Computed values

HSE gives the Sc3BiTe2 (110) surface (I4/mmm) (11.7 Å thick) a theoretical bandgap energy of 0.0 eV.
HSE06+D3 gives Mg2SbAsSe6 (R3) a theoretical bandgap energy of 2.2 eV.
DFT-LDA gives MgGaAlO4 (Imma) a theoretical bandgap energy of 3.9 eV.
HSE predicts that KAu3Sn3 (Pmmn) has a theoretical bandgap energy of 0.0 eV.
HSE gives MgHgZn2Te3Se (P1) a theoretical bandgap energy of 1.7 eV.
TM gives a (100) film of Ca4GeS5 (about 9 Å thick (on the ordered crystal's own axes), with Cd for the outermost Ca) a theoretical bandgap energy of 1.4 eV.
DFT-LDA gives the Nb2CN (110) surface (Cmc21) (8.2 Å thick) a theoretical bandgap energy of 0.0 eV.
rev-vdW-DF2 gives Cu3NiAl6 (Amm2) a theoretical bandgap energy of 0.0 eV.
HSE predicts that Ni3Ag6InSb (Cm) has a theoretical bandgap energy of 0.0 eV.
HSE predicts that the fergusonite GdNbO4 (110) surface (9.6 Å thick) has a theoretical bandgap energy of 4.9 eV. Experiment gives bulk GdNbO4 (monoclinic fergusonite, C2/c) a band gap of 4.93 eV (powder, UV-vis diffuse reflectance).
HSE gives the (100) surface of V5Cr (Cmmm) (4.1 Å film) a theoretical bandgap energy of 0.0 eV.
HSE gives a freestanding sheet of P2WO8 (P-3m1) (layer number N = 1) a theoretical bandgap energy of 2.9 eV.